Computed values

K4AuCuAsP (Cm), at 3 GPa | DFT-PBEsol | volume per atom 24.5 A^3/atom
β-SnS, +2% equibiaxial strain in (001) | DFT-PBEsol | volume per atom 23.7 A^3/atom [measured: unstrained SnS (Pnma): volume = 24.19 Å³/atom (diffraction)]
rhombohedral Ga7N6Sb (R3m, No. 160) | DFT-r2SCAN | volume per atom 13.7 A^3/atom
trigonal IrGe4 (P3_121, No. 152) | SevenNet-0 (machine-learned potential) | volume per atom 18.0 A^3/atom
tetragonal Ti4TaC5 (I4/m, No. 87) | PET-OMAD-S (machine-learned potential) | volume per atom 10.1 A^3/atom
cubic Mo4GaTe4Se4 (F-43m, No. 216), +1.5% equibiaxial strain in (001) | PET-OMat-S (machine-learned potential) | volume per atom 24.2 A^3/atom [measured: unstrained Mo4GaTe4Se4 (F-43m): volume = 23.03 Å³/atom (diffraction)]
BaAu2HfSe4 (I222) | DFT-HSE06 | volume per atom 29.5 A^3/atom
C6H18Cr2N12 (R-3) | rVV10 | volume per atom 10.2 A^3/atom
rhombohedral Ga2B2P3Sb (R3m, No. 160), +4.5% equibiaxial strain in (0001) | DFT-r2SCAN | volume per atom 18.9 A^3/atom
tetragonal Pd10AlGaAs2 (I4/mmm, No. 139) | DFT-r2SCAN | volume per atom 15.4 A^3/atom
tetragonal BaMgPb (P4/nmm, No. 129) | DFT-r2SCAN | volume per atom 34.2 A^3/atom
orthorhombic AsNO (I2_12_12_1, No. 24) | DFT (LDA) | volume per atom 14.6 A^3/atom
tetragonal Cr8N (P4_2/mnm, No. 136) | PET-OMat-S (machine-learned potential) | volume per atom 11.0 A^3/atom
orthorhombic Nb3VO8F4 (Pmm2, No. 25) | PET-MAD-S 1.6 (machine-learned potential) | volume per atom 14.7 A^3/atom
orthorhombic SrAsP (Pna2_1, No. 33) | DFT-PBEsol | volume per atom 28.4 A^3/atom
tetragonal Mn2Mo3Pt2Ni3 (P4/mmm, No. 123), +1% equibiaxial strain in (110) | MACE-MPA-0 (machine-learned potential) | volume per atom 14.0 A^3/atom
orthorhombic Au4InSb3 (Cmmm, No. 65), -1.5% equibiaxial strain in (010) | BEEF-vdW | volume per atom 24.2 A^3/atom
Ni2AgCu2 (I4mm) | DFT-PBEsol | volume per atom 12.0 A^3/atom
tetragonal Al5SiS4 (I4/m, No. 87) | HISS (remark: doubtful: this method may have relaxed the cell to another structure than the given one) | volume per atom 18.4 A^3/atom
V3Se4 (P-1), +0.75% uniaxial strain along [100] | MACE-MPA-0 (machine-learned potential) | volume per atom 18.5 A^3/atom [measured: unstrained V3Se4 (C2/m): volume = 18.24 Å³/atom (diffraction)]
hexagonal Ag3Sn (P6_3/mmc, No. 194) | DFT-r2SCAN | volume per atom 18.9 A^3/atom [measured: Ag3Sn (Pmmn): volume = 18.49 Å³/atom (diffraction)]
orthorhombic AgCu2GaS4 (Pmn2_1, No. 31) | PET-MAD-S 1.6 (machine-learned potential) | volume per atom 19.3 A^3/atom
tetragonal Rb2CdPbTe4 (P4_2/mcm, No. 132) | DFT-r2SCAN | volume per atom 36.8 A^3/atom
tetragonal Li8Ga (I4/mmm, No. 139) | DFT-PBEsol | volume per atom 18.2 A^3/atom
orthorhombic WTiMo2Te8 (Imm2, No. 44), under uniaxial strain of +1.2% in the [010] direction | rev-vdW-DF2 | volume per atom 25.8 A^3/atom
S (Cmcm), at 4.5 GPa | PET-MAD-S 1.6+D3(BJ) (machine-learned potential) | volume per atom 20.2 A^3/atom [measured: S (Fddd) at ambient pressure: volume = 25.78 Å³/atom (diffraction)]
trigonal La2Au6Zn (P-3m1, No. 164) | DFT-PBEsol | volume per atom 20.8 A^3/atom
CH3F2NOS (P-1), +1% biaxial strain in the (100) plane | r2SCAN+D4 | volume per atom 11.3 A^3/atom
rhombohedral Ag5NiSn2 (R3m, No. 160) | PET-OMat-S (machine-learned potential) | volume per atom 18.4 A^3/atom
monoclinic Cu4ZrSnO6 (Cm, No. 8) | DFT-PBEsol | volume per atom 12.5 A^3/atom
orthorhombic Mn2B (Fddd, No. 70) | DFT-PBEsol | volume per atom 8.5 A^3/atom [measured: Mn2B (I4/mcm): volume = 9.29 Å³/atom (diffraction)]
orthorhombic In3Ga3PSb5 (Pmm2, No. 25) | DFT-r2SCAN | volume per atom 24.4 A^3/atom